Q: What does r²SCAN give for PdAu3 in I4/mmm?
A: The density is 17.21 g/cm³, the energy relative to the most stable decomposition products is -1 meV per atom, the cohesive energy Ec is 3.68 eV atom⁻¹ and the density of states at the Fermi level is 0.30 per eV per atom.

Task: estimate the r²SCAN result for Fe1 Mg1 Pt6 in P4/mmm, No. 123.
Answer: bulk modulus B0 225 GPa

Q: What does r²SCAN give for the (10-10) surface of ScNi5 in P6/mmm?
A: The surface energy σ is 2.2 J/m^2.

Q: What does HSE give for Cu1 Li2 O8 W2 in P-1, No. 2?
A: The volume per atom is 11 Å³/atom.
When it is measured, the volume is 10.64 Å³/atom (diffraction).

Task: estimate the r2SCAN+U result for Li2 O6 Ti1 W1 in R3, No. 146 (spin-unpolarized).
Answer: computed smallest direct band-gap energy Eg,dir 3.55 eV

Task: estimate the r²SCAN result for NaCo4As12 in Im-3.
Answer: volume per atom 17 Å³/atom

Q: What does r²SCAN give for Ba2 Br2 F1 H1 in P4/nmm, No. 129 (gap: HSE06, wavelength: 589, thickness: 500)?
A: The computed EP at the smallest direct gap is 0.00 eV.

Task: estimate the r²SCAN result for a (110) slab of Ag3 P1 Se4 in Pmn21, No. 31.
Answer: surface energy σ 0.2 J/m^2

Task: estimate the r²SCAN result for Fe1 Mn1 O5 P1 in Pnma, No. 62.
Answer: highest magnetic moment on any atom 4.00 μB, Js 0.00 T and energy advantage of parallel spin alignment over the best alternative arrangement -199 meV per magnetic atom

Task: estimate the r2SCAN+rVV10 result for S1 Se1 Zr1 in P3m1, No. 156.
Answer: volume per atom 24 Å³/atom

Task: estimate the r²SCAN result for bismuth ruthenate in Fd-3m, No. 227.
Answer: density 8.82 g/cm³, energy relative to the most stable decomposition products 8 meV per atom, cohesive energy Ec 4.59 eV atom⁻¹ and density of states at the Fermi level 0.24 per eV per atom

Q: What does r2SCAN+rVV10 give for CdPdSeO6 in P-31c?
A: The volume per atom is 11 Å³/atom.